Computed values

crystal & symmetry & system & functional & remark & result & experiment \\
\hline
rubidium mercury titanium sulfide Rb2Hg3Ti2S8 & P-1 & - & AM05 & doubtful: it includes the strain energy of another functional's geometry & ΔHf -0.89 eV per atom & - \\
CaAl2Se2S2 & P-4 & - & HSE06 & doubtful & harmonic average of the effective mass of holes over crystal directions 1.633 m_e & - \\
Au-Ga-Bi compound Au4Ga3Bi3 & P3m1 & - & WC & - & N(E) within ~0.2 eV of EF 0.417 states/eV per atom & - \\
cobalt copper arsenide CoCuAs & F-43m & - & PBEsol & without LO-TO splitting & maximum zone-center phonon frequency (no LO-TO splitting) 261 cm-1 & - \\
nickel silver manganese oxide NiAg2Mn2O6 & R3 & - & PBEsol+SOC & - & largest single-site spin moment (m_max) 2.677 Bohr magnetons; maximum absolute m_orb over all atomic sites 0.121 Bohr magnetons & - \\
Ag-Cu compound Ag4Cu3 & I4/mmm & - & HSE12s & - & N(E) within ~0.2 eV of EF 0.238 states/eV per atom & - \\
Fe4Rh5Zn & P4/mmm & - & r²SCAN & - & net spin moment 1.81 μB/atom & - \\
Ba2UMnS6 & Fm-3m & +1% uniaxial strain along [110] & PBEsol & - & ρ_calc 5.291 g cm⁻³; mean nearest-neighbor separation 2.625 angstrom; d_min(U–first shell) 2.514 angstrom; longest U bond length in the first coordination shell 2.521 angstrom; mean lateral strain ε_lat -0.314 % & - \\
Co3Pd & Imm2 & - & PBEsol & - & cell parameter a 2.568 angstrom; unit cell dimension b 8.191 angstrom; lattice constant c 4.396 angstrom; ρ_calc 10.17 g cm⁻³; mean nearest-neighbor separation 2.481 angstrom & - \\
Co-Pt compound Co8Pt & I4/mmm & - & EAM (force field) & - & average volume per atom 11.4 Å^3/atom & - \\
Zr-Sn compound ZrSn2 & I4_1/amd & - & PET-OMat-S (machine-learned potential) & - & average volume per atom 23.8 Å^3/atom & - \\
ZrSe3 & P21/m & - & GFN1-xTB (tight binding) & doubtful: it relaxed to a cell whose proportions differ from the given one's by over 8% & average volume per atom 22.0 Å^3/atom & volume = 23.74 Å³/atom (diffraction) \\
D024 TiNi3 & - & - & r²SCAN & - & ΔHf -0.47 eV per atom & formation enthalpy = -140.3 kJ/mol \\
CdHg2Zn2S5 & R3m & at 8 GPa & HSE06 & - & CBM effective mass 0.16 m_e & - \\
CrHf2NbN4 & I-4m2 & on the lattice of CrTi2NbN4 & r²SCAN & - & N(E) within ~0.2 eV of EF 0.299 states/eV per atom; electron spin polarization in an energy window around EF 15.69 %; largest single-site spin moment (m_max) 2.874 Bohr magnetons & - \\
Hg2SeTe & I2_12_12_1 & - & PBEsol & - & ΔHf -0.17 eV per atom & - \\
Hf-Pd-Al compound HfPd6Al & Amm2 & - & mBEEF & - & N(E) within ~0.4 eV of EF 0.490 states/eV per atom & - \\
BaZrSe3 (barium zirconium selenide) & I4/mcm & - & r²SCAN & doubtful: two programs disagree under PBEsol & Debye temperature derived from elastic moduli 248.1 K & - \\
HfSi4C4Sn & Cm & +3% biaxial strain in the (001) plane & GAM & - & average volume per atom 13.4 Å^3/atom & - \\
Mg-Ir-Pt-Al compound Mg4IrPtAl2 & P-6m2 & under an applied pressure of 2 GPa & PBEsol & - & N(E) within ~0.2 eV of EF 0.441 states/eV per atom & - \\
Ni5CuIn4 & P4/mmm & - & MACE-MPA-0 (machine-learned potential) & - & average volume per atom 14.8 Å^3/atom & - \\
Sc-Pb compound Sc5Pb4 & C2/m & - & GAM & - & calculated energy gap 0.00 eV & - \\
yttrium iron oxide Y2FeO4 & I4/mmm & under an applied pressure of 4 GPa & r²SCAN & doubtful: the k-mesh, or the interpolation on it, may be too coarse & net spin moment 0.48 μB/atom & - \\
Co-Ni-Pt compound Co2NiPt2 & R3m & - & EAM (force field) & doubtful: the cell is unstable against strain in DFT & C44 45.73 GPa; ν (Hill average) 0.398; longitudinal wave speed cL in a polycrystal 4.477 km/s; aggregate shear-wave velocity VS 1.842 km/s; Debye temperature derived from elastic moduli 271.3 K & - \\